formula & space group & system & method & remark & result & lab value \\
\hline
GaAlN$_{2}$ & #8 & neutral Al$_{\mathrm{i}}$ center, 36 atoms/cell & optB88-vdW & - & net spin moment of the cell 1 μB; largest spin moment on one atom 0.215 μB & - \\
Sb$_{4}$SeS$_{3}$I$_{4}$ & #6 & - & PBE+D3(BJ) & - & volume 29.3 Å³ per atom & - \\
Si$_{2}$N$_{2}$O (disilicon dinitride oxide) & #36 & - & PBE & - & lattice constant a 8.998 Å; lattice constant b 5.560 Å; lattice constant c 4.909 Å & a = 8.871, b = 5.491, c = 4.85 Å (diffraction, on the paper's own axes) \\
CdCl2-type nickel(II) iodide & #166 & 2D sheet, 3 monolayers & rev-vdW-DF2 & not the ground state & net moment 0.66 μB per atom & - \\
TaWMoN3 & R3 & neutral Ta-on-Mo antisite, 24-atom cell & revTPSS & - & density of states within about 0.4 eV of the Fermi level 0.434 states/eV per atom & - \\
diamond-cubic Ge & Fd-3m & (111) surface, 16.6 Å film, hydrogen-capped & PBEsol & - & electron affinity 4.27 eV & - \\
(010) GaAl$_{2}$P$_{2}$As surface & #44 & film thickness 7.8 Å & LDA & - & ionization potential 5.62 eV & - \\
Al$_{2}$PAs & #8 & - & GFN1-xTB (tight binding) & - & transverse speed of sound in a polycrystal 3.271 km/s; elastic Debye temperature 391.1 K & - \\
half-Heusler MgPtSb & - & neutral Sb$_{\mathrm{Pt}}$ center, 24-atom supercell, elemental reference states & PET-MAD-S 1.6 (machine-learned potential) & - & defect formation energy 2.84 eV & - \\
InAl$_{3}$O$_{6}$ & #8 & neutral V$_{\mathrm{Al}}$ center (site 1 of 3), 30-atom supercell, elemental reference states & PBEsol & - & defect formation energy 11.61 eV & - \\
CdSbGaS$_{4}$ & #5 & - & PBEsol & - & volume 24.6 Å³ per atom & - \\
(0001) Na3As-type sodium antimonide surface & - & film thickness 9.5 Å & HSE06@PBE & - & electron affinity 2.04 eV & Na3Sb (P63/mmc): electron affinity 2.1 eV \\